DFT results

DFT-LDA run on PbTiO3 (P4mm) (remark: doubtful) finished: conduction-band effective mass = 0.73 m_0
r2SCANh run on tausonite (SrTiO3), +1% biaxial strain in the (001) plane finished: calculated electronic band gap = 2.88 eV; vs lab value: unstrained SrTiO3 (Pm-3m): band gap = 3.2 eV (powder, photoelectrochemical photocurrent spectrum)
r²SCAN run on ordered Mg0.5Cd0.25Zn0.25O (P3m1), P3m1 order with 10% unlike pairs finished: V/N = 12.9 Å3/atom
rev-vdW-DF2 run on ordered Hf0.75Zr0.25S2 (C2/m), +3% uniaxial strain along [001] finished: hole effective mass (harmonic mean over directions) = 0.651 m_0, strain energy Es = 8.383 meV per atom, σ (uniaxial, tension positive) = 4.096 GPa
GGA-PBEsol run on YGa2N3 (P3m1) finished: conduction-band effective mass = 0.18 m_0
DFT-LDA run on FePt2Ni5 (P4/mmm) (remark: doubtful: it includes the strain energy of another functional's geometry) finished: heat of formation = -0.09 eV per atom
DFT-LDA run on Bi-I, +3% shear strain between [1-100] and [0001] finished: mean NN distance = 3.038 Å, shortest center-to-vertex distance in the Bi coordination polyhedron = 3.038 Å, maximum distance from Bi to its first-shell neighbors = 3.522 Å
GGA-PBEsol run on ordered Al0.75Ga0.25N (Pm-3m), at 16 GPa finished: lowest zone-centre optic mode frequency (negative when imaginary) = 240.2 1/cm
PBE0@PBE run on W3MoO12 (Amm2), -2.4% uniaxial strain along [010] finished: calculated direct gap Eg,dir = 2.592 eV
r²SCAN run on TiWAl (P-6m2) finished: V/N = 15.8 Å3/atom
GGA-PBE run on RhIrO4 (Cmmm), -2% biaxial strain in the (100) plane finished: cell parameter a = 6.454 Å, cell parameter along the b axis = 6.316 Å, c-axis lattice parameter = 3.088 Å, density = 9.474 g/cm^3, mean NN distance = 1.951 Å, shortest center-to-vertex distance in the Ir coordination polyhedron = 1.961 Å
GGA-PBE run on Ag2ZnSiH8 (P3m1) finished: V/N = 14.8 Å3/atom
GGA-PBEsol run on W6Ir5Pt (Pmm2), at 2.5 GPa finished: average DOS within approximately ±0.4 eV of the Fermi level = 0.558 states/eV per atom
GGA-PBEsol run on TaSiC2 (P63mc), P3m1 order with 50% unlike pairs finished: V/N = 12.2 Å3/atom
DFT-LDA run on LiNbO3 (C2/m), +1% uniaxial strain along [010] finished: strain energy Es = 0.432 meV per atom, σ (uniaxial, tension positive) = 1.560 GPa
SevenNet-0 (machine-learned potential) run on RuCuZn4 (P6/mmm) finished: bulk modulus B = 115 GPa